{"formula": "K4Ge(P2S6)2", "sg": "C2/c", "experimental value": "volume = 25.91 Å³/atom (293 K, diffraction)", "xc": "PBE0", "volume per atom [Å³/atom]": 28}
{"formula": "CsB3O5", "sg": "P212121", "experimental value": "volume = 13.49 Å³/atom (diffraction)", "xc": "rev-vdW-DF2", "volume per atom [Å³/atom]": 13}
{"formula": "chalcopyrite CdSnP2", "sg": "I-42d", "xc": "AM05", "volume per atom [Å³/atom]": 25}
{"formula": "Rb2CO3", "sg": "P21/c", "experimental value": "volume = 17.97 Å³/atom (diffraction)", "xc": "MS2", "volume per atom [Å³/atom]": 18}
{"formula": "antifluorite Li2O", "experimental value": "volume = 8.22 Å³/atom (diffraction)", "xc": "rev-vdW-DF2", "volume per atom [Å³/atom]": 8}
{"formula": "alpha-K2Hg3Sn2S8", "experimental value": "volume = 27.20 Å³/atom (293 K, diffraction)", "xc": "DFT-LDA", "volume per atom [Å³/atom]": 26}
{"formula": "CrBr3", "sg": "R-3", "experimental value": "volume = 25.74 Å³/atom (diffraction)", "xc": "r²SCANh", "volume per atom [Å³/atom]": 28}
{"formula": "spinel-type K2Cd(CN)4", "experimental value": "volume = 24.06 Å³/atom (diffraction)", "xc": "DFT-LDA", "volume per atom [Å³/atom]": 22}
{"formula": "cubanite (CuFe2S3)", "sg": "Pnma", "experimental value": "volume = 18.68 Å³/atom (diffraction)", "xc": "vdW-DF3-opt2", "volume per atom [Å³/atom]": 17}
{"formula": "calcite-type VBO3", "experimental value": "volume = 8.64 Å³/atom (diffraction)", "xc": "RPBE", "volume per atom [Å³/atom]": 9}
{"formula": "chalcopyrite-type ZnGeP2", "experimental value": "volume = 20.05 Å³/atom (diffraction)", "xc": "r²SCANh", "volume per atom [Å³/atom]": 20}
{"formula": "Cr5B3", "sg": "I4/mcm", "experimental value": "volume = 9.91 Å³/atom (diffraction)", "xc": "MS2", "volume per atom [Å³/atom]": 9}
{"formula": "rock-salt RbCl", "sg": "Fm-3m", "experimental value": "volume = 35.63 Å³/atom (diffraction)", "xc": "HSEsol", "volume per atom [Å³/atom]": 35}
{"formula": "ZnSb2O6", "sg": "P42/mnm", "experimental value": "volume = 11.19 Å³/atom (diffraction)", "xc": "HSEsol", "volume per atom [Å³/atom]": 11}
{"formula": "Ba3Sr2Ti5O15", "sg": "C2/m", "xc": "vdW-DF-cx", "volume per atom [Å³/atom]": 12}
{"formula": "eitelite Na2Mg(CO3)2", "experimental value": "volume = 10.52 Å³/atom (diffraction)", "xc": "optB86b-vdW", "volume per atom [Å³/atom]": 10}